DFT results

DFT (PBEsol) predicts that CsRbCdMg2O4 (Cm) has an energy of formation of -1.76 eV per atom.
rev-vdW-DF2 predicts that Si₃Sn (Pm-3m, #221) has an energy of formation of 0.62 eV per atom.
DFT (PBEsol) predicts that Mo₄TaNb (Cmm2, #35) has a volume of 16.0 Å³ per atom.
DFT (PBEsol) gives SnZn₂SiSb₂P₂ (P1, #1) (remark: doubtful) a mean electronic relative permittivity of 15.76 and a long-wavelength refractive index (mean over directions) of 3.970.
HISS gives TaYO₄ (Pnc2, #30) (same cell size and shape as ScTaO₄) a calculated smallest direct gap of 6.059 eV. Experimentally, unstrained TaYO4 (C2/c) has a band gap of 5.0 eV (transmittance).
PET-MAD-S 1.6+D3(BJ) (machine-learned potential) predicts that Ta₂ScLaO₈ (C2, #5) (biaxial ε∥ = -1%, (100) plane) has a volume of 12.1 Å³ per atom.
r2SCAN+SOC predicts that SrPb5Si2Cl4 (C2/m) has a density of states within about 0.4 eV of the Fermi level of 0.213 states/eV per atom.
DFT (PBEsol) gives AlTlF₄ (P4/mmm, #123) (remark: without LO-TO splitting) a top optical phonon of 622 cm⁻¹.
DFT (r2SCAN) predicts that MoV₂O₈ (Cmm2, #35) ([100] axis strained uniaxially by -1%) has a calculated band gap of 1.32 eV.
DFT (PBEsol) predicts that Na2Be2SbAs (P-3m1) (2 + 2 superlattice) (remark: doubtful) has a static permittivity of 13.9.
DFT (LDA) gives KRb₄H₅ (R-3m, #166) a bulk modulus of 16 GPa.
r2SCAN+D3(BJ)-ATM gives Y2LuAlO6 (R-3) (+2% biaxial strain in the (10-10) plane) a mean electronic relative permittivity of 3.944 and a long-wavelength refractive index (mean over directions) of 1.986.